First-principles data

The (100) surface of ZrTaSi [P4/nmm] (5.7 Å film) was studied in vdW-DF3-opt2, where its calculated energy gap equals 0.0 eV. Within HSE06, Ca2ScSbO6 [Fm-3m, #225] is found to have a calculated energy gap of 5.6 eV. Within AM05, the (001) surface of rock-salt ZrN [Fm-3m] (9.1 Å film) is found to have a calculated energy gap of 0.0 eV. When bulk ZrN (Fm-3m) is measured, the band gap is 0 eV (a metal, no gap). Within r2SCAN+D3(BJ), an ultrathin sheet of MgBi2Te4 [R-3m, #166] (2 layers) is found to have a calculated energy gap of 1.2 eV. a (110)-oriented Hf2Pt3Pd surface [P4mm, #99] (9.7 Å film) was studied in HSE06, where its calculated energy gap equals 0.0 eV. Within vdW-DF3-opt2, a (010)-oriented RuB surface [Immm, #71] (9.8 Å film) is found to have a calculated energy gap of 0.0 eV. a (110)-oriented Y4RuNi3 surface [P4/mmm, #123] (9.5 Å film) was studied in HSE06, where its calculated energy gap equals 0.0 eV. Within HSE06, a (11-20)-oriented ordered Cd0.5Hg0.5S0.25Te0.75 surface [R3m, #160] (6.7 Å film) is found to have a calculated energy gap of 1.7 eV. Within HSE06, ordered Mg0.25Cd0.75S0.5Te0.5 [Cm, #8] is found to have a calculated energy gap of 1.7 eV. Within HSE12s, an ultrathin sheet of Hf3S2Se2Te2 [C2, #5] (2 layers) is found to have a calculated energy gap of 0.9 eV. Within HSE06, a (10-10)-oriented Ta5Mo surface [P-3m1, #164] (8.0 Å film) is found to have a calculated energy gap of 0.0 eV. Within r2SCAN+SOC, the (110) surface of HfZr4C5 [I4/mmm] (9.3 Å film) is found to have a calculated energy gap of 0.0 eV. A slab cut parallel to the (001) plane of TiTa2Ge6 (about 14 Å thick ({0001} on the underlying hexagonal axes), with Zr for the outermost Ta) was studied in PBEsol, where its calculated energy gap equals 0.0 eV. Within r2SCAN, a (010)-oriented AuZn5 surface [P2_1/m, #11] (4.0 Å film) is found to have a calculated energy gap of 0.0 eV. LaPrMo4Si4C2 [I4/mmm, #139] was studied in r2SCAN (remark: 4f levels left out), where its calculated energy gap equals 0.0 eV. Within HSE06, a (010)-oriented Cs2Tl3Cl5 surface [C2/m, #12] (4.6 Å film) is found to have a calculated energy gap of 4.8 eV. Within HSE06, the (001) surface of Ag2Zn3Ga2 [C2/m] (13.0 Å film) is found to have a calculated energy gap of 0.0 eV. ordered Hg0.4Mg0.6S0.2Te0.4Se0.4 [Pm, #6] was studied in r2SCAN (remark: doubtful), where its calculated energy gap equals 0.2 eV. Within optB88-vdW, Ti3Mn4Cr [Im-3m, #229] is found to have a calculated energy gap of 0.0 eV. a (110)-oriented Lu3Ru2Ge3 surface [Cmcm, #63] (7.8 Å film) was studied in r2SCAN+SOC, where its calculated energy gap equals 0.0 eV. The (010) surface of CsS3 [P-1] (9.1 Å film) was studied in rSCAN, where its calculated energy gap equals 2.0 eV. Within HSE06, a (110)-oriented LaNb2O6 surface [C2/m, #12] (14.7 Å film) is found to have a calculated energy gap of 1.5 eV. Within HSE06, a (11-20)-oriented SrAuAs surface [P-6m2, #187] (4.4 Å film) is found to have a calculated energy gap of 0.6 eV. Within HSE06, the (110) surface of Ti4Ru5Ga [P4/mmm] (6.5 Å film) is found to have a calculated energy gap of 0.0 eV. Within HSE06, a (110)-oriented PtNiCu3 surface [Imm2, #44] (8.4 Å film) is found to have a calculated energy gap of 0.0 eV. delta-TaNO was studied in PBE0, where its calculated energy gap equals 3.3 eV. Measurements on TaNO (phase not stated) find a band gap of 2.4 eV (approximate). a (10-10)-oriented Cs2ThI6 surface [P-3m1, #164] (14.5 Å film) was studied in r2SCAN+rVV10, where its calculated energy gap equals 3.5 eV. a (010)-oriented ordered CsCuS0.5Se0.5 surface [Amm2, #38] (5.4 Å film) was studied in PBEsol, where its calculated energy gap equals 1.4 eV. Within r2SCAN+D3(BJ), TaPt2S3Se3 [Cm, #8] is found to have a calculated energy gap of 0.0 eV. Within HSE06, a (100)-oriented double perovskite Sr2CoOsO6 surface [I4/m, #87] (5.5 Å film) (remark: doubtful: the cells may be in different spin or electronic states, so their differences needn't come from the stated change) is found to have a calculated energy gap of 1.5 eV. Pb4O2SBr2 [C2/m, #12] was studied in HSE06, where its calculated energy gap equals 2.4 eV. Within HSE06, a (001)-oriented Pd2Ag5 surface [C2/c, #15] (11.0 Å film) is found to have a calculated energy gap of 0.0 eV.